| Compound | Space group | Functional | Result | measured |
|---|---|---|---|---|
| dicalcium cuprate | No. 71 | r2SCAN | density 4.248 g/cm³; mean nearest-neighbor separation 2.052 Å; cell length a 3.255 Å; length of lattice vector b 3.794 Å; c 12.14 Å; mean Ca-site bond distance (CN = 7) 2.457 Å | density = 4.28 g/cm³ (single crystal, directly measured density), a = 3.259, b = 3.779, c = 12.239 Å (diffraction, on the paper's own axes) |
| Zr2AgAl | No. 47 | r2SCAN | density 6.763 g/cm³; mean nearest-neighbor separation 2.893 Å; cell length a 3.179 Å; length of lattice vector b 4.210 Å; c 5.820 Å; mean Ag-site bond distance (CN = 12) 3.029 Å | - |
| Y2LuGaN | No. 123 | r2SCAN | density 7.041 g/cm³; mean nearest-neighbor separation 2.526 Å; cell length a 4.730 Å; c 4.602 Å; mean Lu-site bond distance (CN = 2) 2.301 Å | - |
| TiNi3Pt | No. 8 | r2SCAN | density 11.27 g/cm³; mean nearest-neighbor separation 2.510 Å; cell length a 8.194 Å; length of lattice vector b 3.659 Å; c 5.786 Å; conventional unit-cell parameter β 134.6 ° | - |
| ZrNbAs2 | No. 187 | r2SCAN | density 7.184 g/cm³; mean nearest-neighbor separation 2.642 Å; cell length a 3.790 Å; c 12.41 Å; mean Nb-site bond distance (CN = 6) 2.651 Å | - |
| Li2Tl2SSe3 | C2 | HSE06 | density 5.459 g/cm³; mean nearest-neighbor separation 2.510 Å; cell length a 13.24 Å; length of lattice vector b 5.988 Å; c 5.916 Å; conventional unit-cell parameter β 116.2 ° | - |
| LiAl2NbO6 | R3 | PBEsol | density 4.381 g/cm³; mean nearest-neighbor separation 1.895 Å; cell length a 4.967 Å; c 13.29 Å; mean Al-site bond distance (CN = 3) 1.879 Å | - |
| Ti6Rh2Mn3Co | No. 107 | PBEsol | density 7.521 g/cm³; mean nearest-neighbor separation 2.538 Å; cell length a 4.198 Å; c 17.96 Å; mean separation ⟨d⟩ between cobalt and its 8 closest neighbors 2.554 Å; mean separation ⟨d⟩ between manganese and its 8 closest neighbors 2.540 Å | - |